DFT results

Formula & Symmetry & Case & Functional & Remark & Calculated E$_g$ [eV] & experiment \\
\hline
GeN$_2$Zr & P4/mmm & - & HSE06 & - & 0.00 & - \\
ordered Ta$_{0.5}$Nb$_{0.5}$N & Imm2 & Imm2 order with 58% unlike pairs & LDA & - & 0.00 & - \\
Au3Bi3In2Sn & P3m1 & +3% biaxial strain in the (0001) plane & LAK & - & 0.00 & - \\
WMoS4 & - & sheet, -1% biaxial strain in its plane & HSE06 & - & 2.36 & - \\
BaBiNaO$_6$Ti & F$\bar{4}$3m & on the lattice of NaBaZrBiO6 & r2SCAN & - & 0.58 & - \\
titanium(IV) oxide & Fd$\bar{3}$m & - & GW (G₀W₀@PBE) & - & 5.45 & TiO2 (phase not stated): band gap 3.03 eV (0 K) \\
tripotassium phosphide & P6$_3$/mmc & - & r2SCAN & - & 0.55 & - \\
triberyllium diphosphide & Ia$\bar{3}$ & - & HSE06 & - & 1.48 & - \\
AsNa$_6$O$_8$P & P23 & at 7.5 GPa & r2SCAN & - & 4.62 & - \\
anti-K2NiF4-type Ca$_4$OSb$_2$ & - & - & GLLB-SC & - & 2.09 & - \\
zinc-blende cadmium(II) telluride & F$\bar{4}$3m & - & HSE06@PBE & - & 1.28 & band gap 1.5 eV (zinc blende) \\
AlAs$_6$Ga$_5$ & Cm & +1.5% biaxial strain in the (001) plane, other dimensions held & HSE06@PBE & doubtful: a single step from semilocal orbitals may not be sound here & 0.70 & - \\
ordered Al$_{0.5}$In$_{0.5}$Sb & P$\bar{4}$m2 & +0.75% uniaxial strain along [001] & HSE06@PBE & - & 1.29 & - \\
InGaAlP3 & P3m1 & - & GW (G₀W₀@PBE) & - & 1.85 & - \\
MgO$_6$WZn$_2$ & I4/m & - & PBEsol0 & - & 3.70 & - \\
vacancy-ordered double perovskite cesium chlorostannate & - & - & HSE06@PBE & - & 3.96 & band gap 3.9 eV (vacancy-ordered double perovskite) \\
ClLaTe & P4/nmm & -3.6% uniaxial strain along [110] & SCAN & - & 0.88 & - \\
nickeline (nickel monoarsenide) & - & at 15 GPa & PBEsol & - & 0.00 & NiAs (niccolite, P63/mmc) at ambient pressure: band gap 0 eV (metallic, no gap) \\
SnTi3S8 & P-4 & - & GW (G₀W₀@PBE) & - & 2.57 & - \\
As$_3$Ga$_5$InP$_3$ & P3m1 & at 4.5 GPa & HSE06@PBE & - & 1.63 & - \\
Mn$_2$O$_7$Ta$_2$ & Fd$\bar{3}$m & no spin & HSE06 & - & 0.15 & - \\
Pb3HfZr2O9 & Cmmm & - & HSE06@PBE & - & 3.52 & - \\
thallium arsenic selenide & R3m & - & GW (G₀W₀@PBE) & - & 1.24 & band gap 1.3 eV \\
ordered W$_{0.25}$Mo$_{0.75}$Te$_2$ & Pmm2 & +2% biaxial strain in the (010) plane, other dimensions held & PBE0@PBE & - & 1.76 & - \\
CaH$_4$Pb & P$\bar{6}$m2 & - & WC & - & 0.00 & - \\
orthorhombic BaI2 & Pnma & +2.25% uniaxial strain along [100] & GW (G₀W₀@PBEsol) & - & 5.02 & - \\
WO3 & P4/nmm & - & r2SCAN+rVV10 & - & 0.91 & WO3 (phase not stated): band gap 2.8 eV (indirect, approximate) \\
CdIn$_2$Se$_2$Te$_2$ & C2 & +3% uniaxial strain along [100] & LDA & - & 0.69 & - \\
In3GaO6 & R3 & - & LDA & - & 1.29 & - \\
Hf$_2$MoN$_4$Nb & P3m1 & -1.6% biaxial strain in the (0001) plane & r2SCAN & - & 0.00 & - \\
Al$_3$As$_5$Ga$_3$Sb & P3m1 & -1.5% biaxial strain in the (10-10) plane & PBE & - & 0.00 & - \\
ordered In$_{0.5}$Ga$_{0.5}$N & P3m1 & - & GW (G₀W₀@PBE) & - & 1.10 & In0.5Ga0.5N (alloy, wurtzite, P63mc): band gap 1.75 eV (film, 295 K, optical absorption) \\